hexagonal N5Nb4Ta [P-6m2, #187], Ti-on-Ta substitution (TiTa), 1 out of 4 | r²SCAN | lattice parameter along the a axis: 2.947 Å | length of lattice vector c: 14.35 Å | average distance from the dopant site to its 6 nearest neighbors: 2.215 Å | volume change per atom: -0.496 %
trigonal vanadium disulfide [P-3m1, #164] | PBE+D3(BJ) | lattice parameter along the a axis: 3.138 Å | length of lattice vector c: 5.607 Å; vs expt.: a = 3.23 Å
MgSnN2 [R3m] | DFT-LDA | lattice parameter along the a axis: 3.374 Å | length of lattice vector c: 16.64 Å | volumetric mass density: 5.194 g/cm³ | nearest-neighbor distance averaged over all atoms: 2.029 Å | shortest interatomic distance: 1.977 Å
TaNbS4 [Cm] | PBE+D3(BJ) | lattice parameter along the a axis: 12.00 Å | lattice constant b: 3.298 Å | length of lattice vector c: 5.725 Å | volumetric mass density: 5.972 g/cm³ | nearest-neighbor distance averaged over all atoms: 2.460 Å | lattice parameter β (conventional cell): 99.22 degrees
WReO6 [P4/mmm] | GGA-PBEsol | lattice parameter along the a axis: 5.356 Å | length of lattice vector c: 3.786 Å
rhombohedral AlCuO6Sn2 [R3, #146], Cd-on-Al substitution (CdAl), 1 out of 4 | GGA-PBE | lattice parameter along the a axis: 5.375 Å | length of lattice vector c: 14.06 Å | average distance from the dopant site to its 6 nearest neighbors: 2.277 Å | volume change per atom: 3.422 %
rutile lead dioxide | GGA-PBE | lattice parameter along the a axis: 5.072 Å | length of lattice vector c: 3.437 Å; vs expt.: a = 4.946, c = 3.379 Å (rutile)
TiSnS4 [P2/m] | PBE+D3(BJ) | lattice parameter along the a axis: 5.570 Å | lattice constant b: 3.524 Å | length of lattice vector c: 6.256 Å